compound, space group, system, theory, remark, result, observed
CsKAgSb, P21/m, -, HSE06, -, theoretical smallest direct gap 1.721 eV, -
KGaO2 (potassium metagallate), "Pna21, No. 33", on the lattice of KAlO2, HSE06, -, theoretical smallest direct gap 5.196 eV, -
AgHS, "Aem2, No. 39", -, GW (G0W0@PBEsol), -, theoretical smallest direct gap 3.696 eV, -
MgPb3Se3Te, "R3m, No. 160", on the lattice of CdPb3Se3Te, DD-RSH-CAM, -, theoretical smallest direct gap 2.225 eV, -
In5Al3As8, R3m, -, HSEsol+SOC, -, theoretical smallest direct gap 0.865 eV, -
Ga2AlP2As, "Imm2, No. 44", +3% biaxial strain in the (010) plane, PBEsol, -, theoretical smallest direct gap 1.113 eV, -
CsRbLiRhBr6, P3m1, +1.5% biaxial strain in the (11-20) plane, B3PW91, -, theoretical smallest direct gap 3.350 eV, -
chalcopyrite copper gallium diselenide, -, "+1.6% uniaxial strain along [100], other dimensions held", DD-RSH-CAM, -, theoretical smallest direct gap 1.709 eV, "unstrained CuGaSe2 (chalcopyrite, I-42d): band gap 1.68 eV"
1T-hafnium diselenide, -, at 6 GPa, r2SCAN+D3(BJ), doubtful: the gap is so narrow that the bands may be crossed or inverted, theoretical smallest direct gap 1.381 eV, "HfSe2 (1T, P-3m1) at ambient pressure: smallest direct gap 2.02 eV (reflectivity)"
HgZn3S2Te2, "P3m1, No. 156", -, HSE06, -, theoretical smallest direct gap 0.198 eV, -
MgCd2ZnS4, "R3m, No. 160", -, M06-2X, -, theoretical smallest direct gap 4.941 eV, -
ordered GaSe0.5S0.5, "R3m, No. 160", "+1% uniaxial strain along [1-100], other dimensions held", HSE06+D3(BJ), -, "theoretical smallest direct gap 1.956 eV; energy relative to the unstrained cell 0.803 meV/atom; uniaxial stress, positive in tension 1.151 GPa", -